compound & symmetry & case & method & remark & result & measured \\
\hline
Zr2VC3 (zirconium vanadium carbide) & #71 & - & GGA-PBEsol & - & room-temperature resistivity 77.6 micro-ohm cm & - \\
ordered Al0.875In0.125 & #225 & - & GGA-PBEsol & without LO-TO splitting & top zone-centre optical mode 288 cm⁻¹ & - \\
W2Nb2CN3 & #25 & - & PET-OMAD-S (machine-learned potential) & - & mean atomic volume 10.5 A^3/atom & - \\
BaGa2Te4 & P4/nbm & - & PET-OMAD-S (machine-learned potential) & - & ΔHf -0.76 eV per atom & - \\
D03 AlCu3 & - & - & MS2 & - & electronic density of states near the Fermi level (within about 0.2 eV) 0.263 states/eV per atom; mean magnitude of the group velocity on the Fermi surface 11.93 10⁵ m/s & - \\
BaZrPb2O6 (barium zirconium lead oxide) & #99 & - & GGA-PBEsol & - & mean atomic volume 15.1 A^3/atom & - \\
intermetallic CrRu2Zn & #225 & at 10 GPa & HSE & without LO-TO splitting & top zone-centre optical mode 269 cm⁻¹ & - \\
tellurium trioxide (TeO3) & #167 & +0.8% biaxial strain in the (10-10) plane & DFT-LDA & - & mean atomic volume 11.5 A^3/atom & unstrained TeO3 (R-3c): volume 11.35 Å³/atom (diffraction) \\
zinc cyanamide (ZnCN2) & #166 & - & GGA-PBEsol & doubtful: two programs disagree under PBEsol & isotropic average of the lattice thermal conductivity tensor at room temperature 4.972 W/m·K; in-plane (⊥ c) lattice thermal conductivity at room temperature 3.923 W/m·K; lattice thermal conductivity parallel to c (300 K) 7.071 W/m·K; isotopically pure lattice thermal conductivity κ_pure at room temperature, averaged over x, y and z 5.005 W/m·K & - \\
intermetallic Pt2CoAl3 & #123 & +1.5% uniaxial strain along [110], other dimensions held & r²SCAN & without LO-TO splitting & top zone-centre optical mode 348 cm⁻¹ & - \\
WGeSi & #12 & - & GGA-PBEsol & - & room-temperature resistivity 17.7 micro-ohm cm & - \\
MgTi2Cr & P4/mmm & - & GGA-PBEsol & - & elastic-constant Debye temperature TD 326.8 K & - \\
Li2BaTe2 (lithium barium telluride) & #139 & - & HSE & - & unit-cell edge length a 4.403 angstrom; c 14.61 angstrom; ρ 4.766 g/cm^3; avg. NN distance rNN 2.956 angstrom & - \\
ordered Ge0.5Si2.5C & #38 & on the lattice of SnSi5C2 & PET-OMAD-S (machine-learned potential) & without LO-TO splitting & top zone-centre optical mode 723 cm⁻¹ & - \\
ordered MgSi0.75Ge0.25N2 & #1 & +1.2% uniaxial strain along [010] & r²SCAN & without LO-TO splitting & top zone-centre optical mode 936 cm⁻¹ & - \\
ordered BaSe0.5Te0.5 & #166 & - & r²SCAN & - & mean atomic volume 40.2 A^3/atom & - \\